Simulation summary

| formula | symmetry | system | theory | volume [Å³ per atom] | experiment |
|---|---|---|---|---|---|
| monoclinic indium orthotantalate | - | - | SevenNet-l3i5+D3(BJ) (machine-learned potential) | 12.3 | volume = 11.98 Å³/atom (diffraction) |
| LiInO2 | R-3m | - | DFT (PBEsol) | 13.5 | - |
| GaZn2Rh | P21/m | biaxially strained by +1% in the (001) plane | DFT (PBEsol) | 14.1 | - |
| A15 wolfram | - | +2% uniaxial strain parallel to [111] | GFN1-xTB (tight binding) | 17.7 | unstrained W (Pm-3n): volume = 16.42 Å³/atom (diffraction) |